DFT results

* Ra4NpN5 (I4): hybrid DFT (HSE06) calculated E_g^dir 2.00 eV, calculated band gap in the presence of spin-orbit coupling 1.39 eV, calculated E_g^dir (with SOC) 1.74 eV
* AgAs₁₅ (P1̄): hybrid DFT (HSE06) calculated E_g^dir 1.33 eV, calculated band gap in the presence of spin-orbit coupling 0.97 eV
* SrP₇ (P2₁/c): hybrid DFT (HSE06) calculated E_g^dir 1.96 eV, calculated band gap in the presence of spin-orbit coupling 1.69 eV
* Sr2CaMoN4 (Pmn21): hybrid DFT (HSE06) calculated E_g^dir 3.15 eV, calculated band gap in the presence of spin-orbit coupling 3.12 eV
* VPbNa₂Cl₆ (R3): hybrid DFT (HSE06) calculated E_g^dir 3.65 eV, calculated band gap in the presence of spin-orbit coupling 2.96 eV
* C₂₄H₂₆N₄S₂ (P1̄): hybrid DFT (HSE06) calculated E_g^dir 2.84 eV, calculated band gap in the presence of spin-orbit coupling 2.61 eV
* CeLi₂Cs₂S₄ (C2/m): r2SCAN+rVV10 calculated E_g^dir 1.19 eV
* NaCa4F10 (C2/m): hybrid DFT (HSE06) calculated E_g^dir 2.89 eV
* MnMgCsBr₅ (C2/c): hybrid DFT (HSE06) calculated E_g^dir 4.80 eV
* Cs2K2IrO4 (C2/m): hybrid DFT (HSE06) calculated E_g^dir 2.40 eV
* RbLiZnS2 (I-4m2): hybrid DFT (HSE06) calculated E_g^dir 3.70 eV, calculated band gap in the presence of spin-orbit coupling 3.67 eV
* ordered SiTe₁.₅S₀.₅ (Cm): hybrid DFT (HSE06) calculated E_g^dir 1.48 eV, calculated band gap in the presence of spin-orbit coupling 1.38 eV, calculated E_g^dir (with SOC) 1.50 eV
* C₁₀H₁₄Cl₂CoN₂O₂ (P1̄): r2SCAN+rVV10 calculated E_g^dir 1.79 eV
* Sm₂LaCs₃Te₆ (C2/m): hybrid DFT (HSE06) (remark: 4f levels left out) calculated E_g^dir 2.48 eV, calculated band gap in the presence of spin-orbit coupling 1.71 eV, calculated E_g^dir (with SOC) 2.36 eV
* CrGeWO6 (P42nm): hybrid DFT (HSE06) calculated E_g^dir 2.27 eV
* BaNb₂O₆ (barium metaniobate) (Pbam): hybrid DFT (HSE06) calculated E_g^dir 4.63 eV, calculated band gap in the presence of spin-orbit coupling 4.08 eV; vs measured: BaNb2O6 (C2221): band gap = 3.84 eV (powder, diffuse reflectance), band gap = 3.77 eV (powder, diffuse reflectance)
* CrInMgO₄ (P4₁22): hybrid DFT (HSE06) calculated E_g^dir 3.44 eV
* LaNaK₂Br₆ (P2₁/c): hybrid DFT (HSE06) calculated E_g^dir 5.78 eV, calculated band gap in the presence of spin-orbit coupling 5.59 eV, calculated E_g^dir (with SOC) 5.62 eV
* C₈H₁₇N₅O₂ (P1̄): hybrid DFT (HSE06) calculated E_g^dir 5.30 eV, calculated band gap in the presence of spin-orbit coupling 5.23 eV
* Na5SbS4Cl2 (Amm2): hybrid DFT (HSE06) calculated E_g^dir 3.49 eV, calculated band gap in the presence of spin-orbit coupling 3.36 eV, calculated E_g^dir (with SOC) 3.50 eV
* ZrAg₂Cs₂Se₄ (C222): hybrid DFT (HSE06) calculated E_g^dir 3.12 eV, calculated band gap in the presence of spin-orbit coupling 2.71 eV
* ZrCaGe₂O₇ (C2): hybrid DFT (HSE06) calculated E_g^dir 6.00 eV, calculated band gap in the presence of spin-orbit coupling 6.00 eV
* InTl₂LiCl₆ (Fm3̄m): r2SCAN+rVV10 calculated E_g^dir 3.64 eV, calculated band gap in the presence of spin-orbit coupling 3.63 eV
* Li₂ZrF₆ (dilithium hexafluorozirconate) (P3̄1m): hybrid DFT (HSE06) calculated E_g^dir 9.13 eV, calculated band gap in the presence of spin-orbit coupling 9.02 eV